| crystal | symmetry | case | functional | remark | result | lab value |
|---|---|---|---|---|---|---|
| CdSn3O4 | Amm2 | +2% biaxial strain in the (001) plane, other dimensions held | rVV10 | - | energy relative to the unstrained cell 5.444 meV/atom; mean in-plane stress, positive in tension 2.268 GPa | - |
| BaSrInRh₃O₈ | R3m, No. 160 | - | PBEsol | - | volume 14.6 Å³/atom | - |
| HfO₂ | Pmn2₁, No. 31 | strained +1.12% in shear between [100] and [010] | HISS+SOC | - | calculated smallest direct gap 6.523 eV | unstrained HfO2 (monoclinic, P21/c): smallest direct gap 5.61 eV (powder, 300 K, diffuse reflectance) |
| LuAlNb₂O₈ | Cm, No. 8 | - | r2SCAN+D3(BJ) | doubtful: it includes the strain energy of another functional's geometry | formation energy -3.15 eV/atom | - |
| Fe₈Co₂SnGe | I4/mmm, No. 139 | - | HSEsol | - | net magnetic moment 2.23 μB/atom | - |
| wurtzite InAs | P6₃mc, No. 186 | uniaxial [0001] strain of +0.8% | PBEsol | - | volume 28.3 Å³/atom | unstrained InAs (F-43m): volume 27.79 Å³/atom (diffraction) |
| Ba₂GaAl | R3m, No. 160 | under biaxial strain of +1.5% in the (0001) plane | PET-OMat-S (machine-learned potential) | without LO-TO splitting | highest zone-center phonon frequency 248 cm-1 | - |
| TiRu₂ | Cmcm, No. 63 | - | HSE06 | - | calculated band gap 0.00 eV | - |
| BeZnCd₄S₆ | Cm, No. 8 | - | LDA | - | calculated smallest direct gap 1.442 eV | - |
| Ni₂GaAl | Fm3̄m, No. 225 | - | r2SCAN | - | electron-phonon coupling constant λ 0.356; electrons' mean free path at 300 K 13.88 nm | - |
| CaPdZnGa₂ | I4̄m2, No. 119 | - | PET-OMat-S (machine-learned potential) | - | bulk modulus 66 GPa | - |
| CaCuO2 | P4/mmm | +1.5% uniaxial strain along [110], other dimensions held | r2SCAN | - | mean distance to the nearest neighbour 2.072 Å; shortest distance from O to its first shell of neighbours 1.931 Å; longest distance from O to its first shell of neighbours 1.931 Å | - |
| Tl₂Ga₂S₃Te | P3m1, No. 156 | - | LDA | without LO-TO splitting | highest zone-center phonon frequency 277 cm-1 | - |
| TlInTi₂O₇ | C2, No. 5 | - | PBEsol | - | hole mass (harmonic mean over directions) 1.244 m_e; shear modulus (Hill average) 36.33 GPa; Young's modulus (Hill average) 99.24 GPa; highest zone-centre vibration of the computed cell 846.6 cm⁻¹; energy of mixing from In2Ti2O7 and Tl2Ti2O7 in the C2/m structure -0.433 meV/atom; Poisson's ratio (Hill average) 0.366 | - |
| Ga₅Al₂P₃Sb₄ | R3m, No. 160 | under 6 GPa pressure | PET-OMAD-S+D3(BJ) (machine-learned potential) | - | lowest optical phonon at the zone centre (negative if imaginary) 18.20 cm⁻¹ | - |
| NaScS₂ | P3̄m1, No. 164 | - | PBEsol | without LO-TO splitting | highest zone-center phonon frequency 356 cm-1 | - |
| Cu₂HgSnTeSe₃ | Cm, No. 8 | - | HSE06 | - | hole mass (harmonic mean over directions) 0.132 m_e; energy of mixing from Cu2HgSnTe4 and Cu2HgSnSe4 in the I-42m structure 8.714 meV/atom | - |
| Hf₂CrN₃ | Immm, No. 71 | - | OFR2 | - | calculated band gap 0.00 eV | - |
| Ta₄Nb₄MnFe | Cmmm, No. 65 | +2.4% strain along the [010] axis, no transverse cell relaxation | r2SCAN | - | mean distance to the nearest neighbour 2.754 Å; shortest distance from Fe to its first shell of neighbours 2.711 Å; longest distance from Fe to its first shell of neighbours 2.714 Å | - |
| Ca₂PtNi₃ | R3̄m, No. 166 | - | PET-OMat-S (machine-learned potential) | - | shear modulus (Hill average) 47.88 GPa; Young's modulus (Hill average) 124.3 GPa; elastic constant C11 164.2 GPa; elastic constant C12 68.08 GPa; elastic constant C13 68.68 GPa; elastic constant C33 182.5 GPa | - |
| KCuS | Cmcm, No. 63 | - | WC | - | formation energy -0.77 eV/atom | - |
| SrYIr4 | F-43m | - | HISS | - | calculated band gap 0.00 eV | - |
| V₃Ir₅ | Amm2, No. 38 | - | PBEsol | - | formation energy -0.50 eV/atom | - |
| Ca₂HgO₂Cl₂ | C2/m, No. 12 | - | PBEsol | - | mean electron effective mass 0.62 m_e | - |